Task: estimate the MACE-MPA-0+D3(BJ) (machine-learned potential) result for MgZnSn2O6 [R3].
Answer: average volume per atom 11.5 Å³ per atom

Q: What does PBE give for Sr2PtO2S2 [Imm2] (under an applied pressure of 6 GPa)?
A: The average volume per atom is 18.0 Å³ per atom.

Q: What does WC give for Fe4Ni [Fmmm] (-1% (001) biaxial strain)?
A: The total magnetic moment per atom is 1.95 Bohr magnetons per atom.
As measured, unstrained Fe0.8Ni0.2 (alloy) has a saturation moment per atom of 2.22 μB.

Q: What does PBE+D3(BJ) give for ZnSiN2 [R3m] (at 3 GPa)?
A: The average volume per atom is 10.3 Å³ per atom.

Q: What does PBEsol give for Ba2ZrTiO6 [Fm-3m] (-2% (001) biaxial strain)?
A: The mass per unit volume is 6.447 g/cc, the mean nearest-neighbour distance is 2.138 angstrom, the smallest first-neighbour distance of zirconium is 2.057 angstrom, the first-shell Zr bond distance (max.) is 2.114 angstrom and the strain along the (001) plane normal is 1.302 %.

Q: What does GW (G₀W₀@PBE) give for PbSnSSe [Pm] (-3% (001) biaxial strain)?
A: The calculated bandgap is 0.28 eV.

Q: What does PET-OMat-S+D3(BJ) (machine-learned potential) give for wurtzite indium phosphide [P6_3mc] (-1% (11-20) biaxial strain)?
A: The average volume per atom is 25.3 Å³ per atom.
In the lab, unstrained InP (F-43m) shows a volume of 25.03 Å³/atom (diffraction).

Q: What does rev-vdW-DF2 give for Zr2TiSe6 [P-3m1]?
A: The average volume per atom is 23.8 Å³ per atom.

Task: estimate the r2SCAN+rVV10 result for a 2D slab of Bi2InSb3S9 (remark: doubtful).
Answer: electron affinity 4.81 eV

Task: estimate the PBEsol result for NaNbO3 (sodium niobate) [Amm2] ([010] axis strained uniaxially by -2%).
Answer: ΔE vs. the undeformed cell 3.092 meV atom⁻¹ and uniaxial stress σ (positive in tension) -4.017 GPa

Task: estimate the PBE+D3(BJ) result for TlGaPAs [P3m1] (remark: doubtful).
Answer: density of states within about 0.2 eV of the Fermi energy 0.037 states/eV per atom

Task: estimate the GFN1-xTB (tight binding) result for Ga5P2As2Sb [R3m] (-0.8% (10-10) biaxial strain).
Answer: ΔE vs. the undeformed cell 1.016 meV atom⁻¹ and ⟨σ∥⟩ (tension positive) -0.887 GPa

Q: What does GFN1-xTB (tight binding) give for corundum-type titanium(III) oxide?
A: The density of states within about 0.2 eV of the Fermi energy is 1.798 states/eV per atom.

Task: estimate the HSE03 result for SnSiO4 [Cmmm].
Answer: calculated bandgap 3.73 eV

Q: What does HSE06@PBE give for GaAlSb2 [P3m1] (under uniaxial strain of +1.5% in the [1-100] direction, other dimensions fixed)?
A: The calculated minimum vertical band gap is 0.672 eV.

Task: estimate the LDA result for WAg [Cmmm].
Answer: density of states within about 0.2 eV of the Fermi energy 0.628 states/eV per atom and ⟨vF⟩ 5.903 10⁵ m/s